CuAl [#131] was studied in AM05, where its volume equals 13.0 Å³/atom. Experimentally, CuAl (C2/m) has a volume of 14.03 Å³/atom (diffraction).

Within HSE06, Ta4Nb4MnFe [#65] (uniaxial strain ∥ [010]: +2.4%) is found to have a volume of 16.5 Å³/atom.

Within PET-OMAD-S+D3(BJ) (machine-learned potential), CdHgMg5S7 [#160] is found to have a volume of 22.5 Å³/atom.

AuPt2Zn [#119] was studied in HISS, where its volume equals 15.4 Å³/atom.

Within vdW-DF3-opt2, Ti2ZrZn [#99] is found to have a volume of 17.5 Å³/atom.

Within PET-OMAD-S (machine-learned potential), La2Pd2GeAs [#187] (at p = 4 GPa) is found to have a volume of 21.0 Å³/atom.

Mg3TaRh4 [#166] was studied in LDA, where its volume equals 14.5 Å³/atom.

KLi2Sb [R3m] was studied in MS0, where its volume equals 30.3 Å³/atom.